r²SCAN gives strontium dioxide [C2/c] a magnitude of e²qQ/h at the O site of 18.3 MHz and a highest pure quadrupole resonance frequency of oxygen of 5.50 MHz.
r²SCAN predicts that NiHf8Te6 [Pmmn] has a shear modulus G of 40.0 GPa, a Young's modulus (Y) of 99.7 GPa, a Poisson's ratio of 0.25, a D_calc of 10 g/cm3, a bulk modulus of 65.2 GPa and a Ranganathan–Ostoja-Starzewski anisotropy index of 0.21.
r²SCAN gives SrMo6S8 [R-3] a mean ε2 over 800–2500 nm (interband only, no Drude term) of 5.0.
r²SCAN predicts that Ba5Au4 [P21/c] has a Drude plasma energy ħΩ_p of 1.82 eV, an rms electron group velocity at EF of 2.62 ×10⁵ m/s, a ρ0 × λ of 41.2 ×10⁻¹⁶ Ω m², a ħω_p,min of 1.74 eV, a maximum plasma frequency of 1.97 eV and a product of resistivity and electron mean free path along the most favourable axis of 36.3 ×10⁻¹⁶ Ω m².
r²SCAN gives Rb2Li3AlO4 [Ibam] a volume of 13 Å^3/atom.
r2SCAN+U gives sodium vanadium jarosite (NaV3(SO4)2(OH)6) a calculated direct gap Eg^dir of 1.50 eV.
r2SCAN+U gives Ag3HgVO4 [P1] a ⟨q_Bader⟩(Ag) of 0.51 e, a ⟨q_Bader⟩(Hg) of 0.48 e, a ⟨q_Bader⟩(V) of 2.24 e and a ⟨q_Bader⟩(O) of -1.07 e.
r²SCAN predicts that Sc2Au2Zn [P4/mbm] has a magnitude of e²qQ/h at the Zn site of 17.8 MHz and a highest pure quadrupole resonance frequency of zinc of 5.35 MHz.
r²SCAN gives NbMo14Cr [P4/mmm] a R(450 nm) of 58 %, a R(550 nm) of 61 %, a R(633 nm) of 62 % and a R(650 nm) of 62 %.
HSE06 gives Fr2NaLaCl6 [Fm-3m] a calculated direct gap Eg^dir of 6.49 eV, a calculated band-gap energy (incl. SOC) of 6.46 eV and a calculated lowest direct bandgap including spin-orbit interaction of 6.46 eV.
r2SCAN shifted to the HSE06 gap predicts that AgInO(SeO4) [C2/c] has an index of refraction at 589 nm approximately perpendicular to the bc-plane of 1.92, a n at 589 nm along the indicatrix axis 5° from the crystallographic c axis of 1.95 and a real part of the refractive index for E ∥ b at 589 nm of 1.96.
r2SCAN+rVV10 gives C14H14AgN5O2 [P2/c] a nearest-neighbour C–H distance of 1.08 Å, a nearest-neighbour O–N distance of 1.25 Å, a nearest-neighbour C–N distance of 1.30 Å, a C–C nearest-neighbor distance of 1.38 Å and a nearest-neighbour Ag–N distance of 2.21 Å.
r²SCAN gives paolovite (Pd2Sn) a C44 of 13.3 GPa, a C55 of 22.5 GPa and a C66 of 10.3 GPa.
r²SCAN gives BaSe2 [C2/m] a r²SCAN bandgap excluding SOC of 0.97 eV.
r²SCAN predicts that RaSrZrSnO6 [F-43m] has a m*_DOS (electrons) of 0.99 mₑ, an electron effective density of states (Nc) at 300 K of 2.5e+19 cm^-3, an energy separation between the two lowest conduction bands of 0.25 eV, a hole effective mass mp* of 2.0 mₑ, a mh* (DOS) of 7.0 mₑ and an effective density of states at the valence band edge at 300 K of 4.7e+20 cm^-3.
r²SCAN gives Sr5In2Ge [I4/mcm] a ⟨V_Bader⟩(Sr) of 25.9 Å³, a ⟨V_Bader⟩(In) of 50.7 Å³ and a ⟨V_Bader⟩(Ge) of 65.7 Å³.
r²SCAN gives La4AuGe [Pnma] a density of states at the Fermi level of 0.68 per eV per atom.
r²SCAN predicts that AlB2-type calcium disilicide has a real part of the dielectric function at 633 nm of -10 and an imaginary relative permittivity (2nk) at 633 nm of 4.9.
r²SCAN gives CuTaS3 [Pnma] a shear modulus G of 28.0 GPa, a Young's modulus (Y) of 70.6 GPa, a Poisson's ratio of 0.26, a D_calc of 5.68 g/cm3, a bulk modulus of 46.9 GPa and a Ranganathan–Ostoja-Starzewski anisotropy index of 0.93.
r2SCAN+U+rVV10 gives CoO2 [Cm] a volume of 10 Å^3/atom. Experiment gives it a volume of 10.12 Å³/atom (diffraction).
r2SCAN+rVV10 predicts that CsK2Sb2Br9 [P-3m1] has a 5p-projected electron count per Sb site in the occupied bands of 2.2, a 4p-projected electron count per Br site in the occupied bands of 5.5 and a centre of gravity of the occupied Br 4p states with respect to the top of the valence band of -2.56 eV.
r²SCAN predicts that gadolinium orthotantalate [P2/c] has a B/G of 2.14, a speed of sound (longitudinal) of 5.41 km/s, a vt of 2.90 km/s, a Debye velocity of 3.24 km/s, a Debye temperature TD of 415 K and a minimum lattice thermal conductivity of 1.2 W/m-K.
r2SCAN+U gives Ni2PdTiO6 [R3] a 3d-projected electron count per Ni site in the occupied bands of 8.2, a centre of gravity of the occupied Ni 3d states with respect to the top of the valence band of -2.74 eV, a 4d-projected electron count per Pd site in the occupied bands of 7.9, a centre of gravity of the occupied Pd 4d states with respect to the top of the valence band of -4.01 eV, a 3d-projected electron count per Ti site in the occupied bands of 1.9 and a centre of gravity of the occupied Ti 3d states with respect to the top of the valence band of -3.97 eV.
r²SCAN predicts that Ca2MnAs2 [Cmc21] has a C44 of 29.2 GPa, a C55 of 39.2 GPa and a C66 of 37.5 GPa.
r²SCAN gives BiZnF6 [R-3] a real part of the dielectric function at 633 nm of 4.6 and an imaginary relative permittivity (2nk) at 633 nm of 1.4.
r2SCAN+U predicts that CeIn2GaCl6 [P21/c] has a ⟨V_Bader⟩(Ce) of 20.0 Å³, a ⟨V_Bader⟩(In) of 31.5 Å³, a ⟨V_Bader⟩(Ga) of 24.5 Å³ and a ⟨V_Bader⟩(Cl) of 34.2 Å³.
r²SCAN predicts that Sr4Pt2Cu [R-3m] has a ⟨V_Bader⟩(Sr) of 21.1 Å³, a ⟨V_Bader⟩(Pt) of 44.1 Å³ and a ⟨V_Bader⟩(Cu) of 26.4 Å³.
r²SCAN predicts that ScFe2Si2 [Pbcm] has a C11 of 330 GPa, a C12 of 84.9 GPa, a C13 of 28.1 GPa, a C22 of 334 GPa, a C23 of 56.4 GPa and a C33 of 323 GPa.
r²SCAN predicts that Rb2H2Cl3F [Fmm2] has an EFG Vzz (Rb) of 3.36 ×10²¹ V/m², an EFG asymmetry parameter η at the Rb site of 0.13, a magnitude of e²qQ/h at the Rb site of 10.9 MHz, a highest pure quadrupole resonance frequency of rubidium of 5.44 MHz, an EFG Vzz (F) of 18.9 ×10²¹ V/m² and an EFG asymmetry parameter η at the F site of 0.01.
r2SCAN+rVV10 predicts that Rb2NaScBr6 [Fm-3m] has a volume of 32 Å^3/atom.
r2SCAN shifted to the HSE06 gap gives CsRbPdF4 [Pmmm] a refractive index at 589 nm for light polarized along a of 1.52, a real part of the refractive index for E ∥ b at 589 nm of 1.54 and a RI at 589 nm (along c) of 1.54.
r²SCAN gives HgZnGeS4 [I-4] a 5d-projected electron count per Hg site in the occupied bands of 9.9, a centre of gravity of the occupied Hg 5d states with respect to the top of the valence band of -6.34 eV, a 3d-projected electron count per Zn site in the occupied bands of 10, a centre of gravity of the occupied Zn 3d states with respect to the top of the valence band of -6.32 eV, a 4s-projected electron count per Ge site in the occupied bands of 1.2 and a centre of gravity of the occupied Ge 4s states with respect to the top of the valence band of -10.32 eV.